ZnSiN2 (space group P-6m2), at 1.5 GPa by r2SCAN+rVV10 -> density of electronic states g(E) within roughly 0.2 eV on either side of the Fermi level 0.374 states/eV per atom, Fermi-surface average of vF 3.711 10⁵ m/s
δ-AuSn by DFT-PBEsol -> density of electronic states g(E) within roughly 0.2 eV on either side of the Fermi level 0.317 states/eV per atom, Fermi-surface average of vF 11.41 10⁵ m/s, direction-averaged ωp 7.387 eV, Drude ħω_p (ab-plane component) 7.614 eV, ωp ∥ c 6.910 eV, direction-averaged ρλ 10.84 10⁻¹⁶ Ω m²
Sn2C3Si3 (space group P3m1) by DFT-r2SCAN -> density of electronic states g(E) within roughly 0.2 eV on either side of the Fermi level 0.190 states/eV per atom
PtCoO2 (space group R-3m) by DFT-PBE (remark: doubtful) -> density of electronic states g(E) within roughly 0.2 eV on either side of the Fermi level 0.172 states/eV per atom, Fermi-surface average of vF 6.018 10⁵ m/s
fcc palladium by DFT-PBEsol -> density of electronic states g(E) within roughly 0.2 eV on either side of the Fermi level 2.120 states/eV per atom, Fermi-surface average of vF 2.958 10⁵ m/s, Voigt–Reuss–Hill shear modulus 53.21 GPa, Hill-averaged Young's modulus 146.8 GPa, second-order elastic constant C11 245.6 GPa, second-order elastic constant C12 182.9 GPa; vs lab value: shear modulus 44 GPa (ultrasonic pulse-echo overlap), Young's modulus 112 GPa (fcc, 298 K), C11 227 GPa (fcc, 300 K), C12 176.1 GPa (0 K, low-temperature limit)
InGaBiI (space group P63mc) by PBE+D3(BJ) (remark: doubtful) -> density of electronic states g(E) within roughly 0.2 eV on either side of the Fermi level 0.080 states/eV per atom
NbWTaSi6 (space group I4mm) by DFT-PBEsol -> density of electronic states g(E) within roughly 0.2 eV on either side of the Fermi level 0.235 states/eV per atom
ordered Mo0.5W0.5B4 (space group C2/m), +2.4% [001] uniaxial strain by rev-vdW-DF2 -> density of electronic states g(E) within roughly 0.2 eV on either side of the Fermi level 0.103 states/eV per atom
PbCdS2 (space group P4/mmm) by DFT-r2SCAN -> density of electronic states g(E) within roughly 0.2 eV on either side of the Fermi level 0.097 states/eV per atom
Hf2NbMoN4 (space group P3m1), -0.8% biaxial strain in the (0001) plane by DFT-r2SCAN -> density of electronic states g(E) within roughly 0.2 eV on either side of the Fermi level 0.455 states/eV per atom
ScInTe2H2 (space group Pmm2) by DFT-PBEsol (remark: doubtful: the k-mesh, or the interpolation on it, may be too coarse) -> density of electronic states g(E) within roughly 0.2 eV on either side of the Fermi level 0.224 states/eV per atom
NbGa3 (space group I4/mmm) by DFT-PBE -> density of electronic states g(E) within roughly 0.2 eV on either side of the Fermi level 0.165 states/eV per atom, Fermi-surface average of vF 3.345 10⁵ m/s, direction-averaged ωp 2.147 eV, Drude ħω_p (ab-plane component) 2.041 eV, ωp ∥ c 2.345 eV, direction-averaged ρλ 47.98 10⁻¹⁶ Ω m²
ordered Si0.5Ge0.125Sn0.375 (space group Cmm2), -0.8% (001) biaxial strain by DFT-PBEsol -> density of electronic states g(E) within roughly 0.2 eV on either side of the Fermi level 0.049 states/eV per atom, strain energy per atom 1.220 meV atom⁻¹, mean biaxial stress (tension positive) -0.889 GPa
FePt2Ni (space group Pmmm), +1.2% [001] uniaxial strain by DFT-PBEsol -> density of electronic states g(E) within roughly 0.2 eV on either side of the Fermi level 1.085 states/eV per atom, Fermi-surface average of vF 3.104 10⁵ m/s, near-EF spin polarization -28.57 %, largest single-site spin moment (m_max) 2.949 μB, strain energy per atom 1.623 meV atom⁻¹, axial stress under uniaxial loading (tensile positive) 3.281 GPa
TaWC2 (space group P4/mmm) by DFT-PBE -> density of electronic states g(E) within roughly 0.2 eV on either side of the Fermi level 0.400 states/eV per atom, Fermi-surface average of vF 8.409 10⁵ m/s
IrNiGeSi (space group Pmc21) by DFT-r2SCAN -> density of electronic states g(E) within roughly 0.2 eV on either side of the Fermi level 0.320 states/eV per atom
FeNbS4 (space group P-6m2) by DFT-PBEsol -> density of electronic states g(E) within roughly 0.2 eV on either side of the Fermi level 0.675 states/eV per atom, near-EF spin polarization -14.31 %, largest single-site spin moment (m_max) 1.364 μB
NaCl-type yttrium arsenide by PBE+SOC -> density of electronic states g(E) within roughly 0.2 eV on either side of the Fermi level 0.110 states/eV per atom
SiC (space group P3m1) by optB88-vdW -> density of electronic states g(E) within roughly 0.2 eV on either side of the Fermi level 0.252 states/eV per atom
In2NP (space group P-6m2) by PBE+D3(BJ) (remark: doubtful) -> density of electronic states g(E) within roughly 0.2 eV on either side of the Fermi level 0.189 states/eV per atom
GeSn3 (space group C2/m), at 2 GPa by DFT-r2SCAN -> density of electronic states g(E) within roughly 0.2 eV on either side of the Fermi level 0.042 states/eV per atom
AgCu2Al (space group R-3m) by DFT-PBEsol -> density of electronic states g(E) within roughly 0.2 eV on either side of the Fermi level 0.279 states/eV per atom
ReMoSe4, nanosheet by DFT-PBEsol -> density of electronic states g(E) within roughly 0.2 eV on either side of the Fermi level 0.425 states/eV per atom
Ag2In2Sb (space group Cm) by DFT-PBEsol -> density of electronic states g(E) within roughly 0.2 eV on either side of the Fermi level 0.367 states/eV per atom
Si4GeC3 (space group P-43m), +1% (001) biaxial strain by DFT-PBE (remark: doubtful) -> density of electronic states g(E) within roughly 0.2 eV on either side of the Fermi level 0.116 states/eV per atom
Sr2TiRuO6 (space group I4/m), +3% axial strain along [001] at fixed cross-section by DFT-r2SCAN -> density of electronic states g(E) within roughly 0.2 eV on either side of the Fermi level 0.223 states/eV per atom, near-EF spin polarization -100 %, largest single-site spin moment (m_max) 1.470 μB, strain energy per atom 9.869 meV atom⁻¹, axial stress under uniaxial loading (tensile positive) 8.797 GPa
Cd2PtZn (space group P4/mmm), -3.6% equibiaxial strain in (001), other strain components zero by DFT-PBEsol -> density of electronic states g(E) within roughly 0.2 eV on either side of the Fermi level 0.330 states/eV per atom, Fermi-surface average of vF 9.744 10⁵ m/s, mean biaxial stress (tension positive) -10.04 GPa
SnSiNSb (space group P3m1), under 2 GPa by DFT-r2SCAN -> density of electronic states g(E) within roughly 0.2 eV on either side of the Fermi level 0.137 states/eV per atom
InTi2S4I (space group P4/mmm) by DFT-r2SCAN -> density of electronic states g(E) within roughly 0.2 eV on either side of the Fermi level 0.753 states/eV per atom
discandium carbide (space group P-3m1) by DFT-PBEsol -> density of electronic states g(E) within roughly 0.2 eV on either side of the Fermi level 0.898 states/eV per atom, Fermi-surface average of vF 2.167 10⁵ m/s, second-order elastic constant C11 188.5 GPa, second-order elastic constant C12 61.76 GPa, second-order elastic constant C13 16.77 GPa, second-order elastic constant C33 136.1 GPa
Pt3NiGeSi3 (space group Pm) by DFT-r2SCAN -> density of electronic states g(E) within roughly 0.2 eV on either side of the Fermi level 0.277 states/eV per atom
SnGe6C (space group P3m1), +2% uniaxial strain along [0001] by DFT-r2SCAN -> density of electronic states g(E) within roughly 0.2 eV on either side of the Fermi level 0.047 states/eV per atom, strain energy per atom 4.468 meV atom⁻¹, axial stress under uniaxial loading (tensile positive) 3.471 GPa